{"compound": "ordered Ga0.25Al0.75N", "space_group": "C222", "system": "neutral N-site vacancy (next to 2 Al and 2 Ga), biaxially strained by -2.4% in the (110) plane ({100} in cubic notation), cell of 32 atoms", "method": "HSEsol", "remark": "doubtful: the run may have ended in a false, metastable or unconverged electronic or spin state", "computed maximum gap around the Fermi energy [eV]": 2.311, "computed electronic gap between occupied and empty levels [eV]": 0.000, "total magnetic moment per cell [μB]": 0.000, "maximum local spin moment [μB]": 0.000, "observed": "Ga0.25Al0.75N (alloy, wurtzite, P63mc): band gap 5.25 eV (film, 300 K, deep-UV photoluminescence)"}